Hf₂O₈TaV [Cmm2, no. 35] | r²SCAN | volume 12 Å³/atom
ordered Al₀.₂₅Ga₀.₇₅N [P3m1, no. 156], -0.75% axial strain in the [11-20] direction | AM05 | volume 11 Å³/atom
ordered W₀.₅Mo₀.₅S₂ [Cm, no. 8], (100) biaxial strain, ε = -2.4% | PET-OMAD-S+D3(BJ) (machine-learned potential) | volume 16 Å³/atom
ordered AlP₀.₅As₀.₅ [P3m1, no. 156] | r2SCAN+D4 | volume 21 Å³/atom
AlAuSSe [Pmm2, no. 25] | PET-OMat-S+D3(BJ) (machine-learned potential) | volume 21 Å³/atom
HfO₂ [Pca2₁, no. 29], (001) biaxial strain, ε = +2.4% | GGA-PBEsol | volume 11 Å³/atom; vs expt.: unstrained HfO2 (P21/c): volume 11.53 Å³/atom (diffraction)
Al₆NP₃Sb₂ [P3m1, no. 156] | GGA-PBE | volume 22 Å³/atom
ordered Hf₀.₅Zr₀.₅NbO₄ [Pmm2, no. 25], (001) biaxial strain, ε = +0.75% | MACE-MPA-0 (machine-learned potential) | volume 11 Å³/atom
Ba₂O₆SnTi [Amm2, no. 38] | GGA-PBEsol | volume 13 Å³/atom
CaLi₂ [Fd-3m, no. 227] | DFT-LDA | volume 26 Å³/atom; vs expt.: volume 28.94 Å³/atom (diffraction)
NZr [P6₃/mmc, no. 194], +0.5% axial strain in the [0001] direction | GGA-PBEsol | volume 12 Å³/atom; vs expt.: unstrained NZr (Fm-3m): volume 11.99 Å³/atom (diffraction)
hcp Pt [P63/mmc] | GGA-PBEsol | volume 15 Å³/atom; vs expt.: Pt (Fm-3m): volume 15.09 Å³/atom (diffraction)